| crystal | space group | case | theory | atomic volume [Å3/atom] | observed |
|---|---|---|---|---|---|
| CN | Pnnm | - | PBEsol | 6.1 | - |
| BaMnGa2Ge | P4/mmm | (100) plane strained biaxially by +1.2% | HSE06 | 20.9 | - |
| Ti3Si4C7 | R3m | - | MACE-MPA-0 (machine-learned potential) | 11.7 | - |
| CsBiF4 | P4/mmm | - | PBEsol | 18.6 | - |
| Pt6InAl | P4/mmm | - | HSE06 | 15.3 | - |
| Ti4N3 | Cmmm | uniaxial [010] strain of -1.5% | GFN1-xTB (tight binding) | 10.4 | - |
| MgThI4Br2 | C2/m | - | HSE06+D3(BJ) | 37.7 | - |
| Pb3CdTe4 | Pmmm | - | AM05 | 32.1 | - |
| AgAlSiSe4 | I-4 | - | PBEsol | 23.7 | - |
| NbRuCu | I4mm | - | PET-MAD-S 1.6 (machine-learned potential) | 14.5 | - |
| scheelite-type BaMoO4 | - | - | WC | 16.5 | volume 16.67 Å³/atom (298 K, diffraction) |
| Zr3Nb3N4 | R32 | - | PBEsol | 13.1 | - |
| NaScAg2Cl6 | R3 | (0001) plane strained biaxially by -0.75% | LDA | 22.1 | - |
| W4S3Se5 | P3m1 | -2.4% biaxial strain in the (0001) plane | PET-OMAD-S+D3(BJ) (machine-learned potential) | 17.3 | - |
| MgTi2Cr | P4/mmm | - | r2SCAN | 16.8 | - |
| In4Sn2SeS | I-4 | - | PBEsol | 31.5 | - |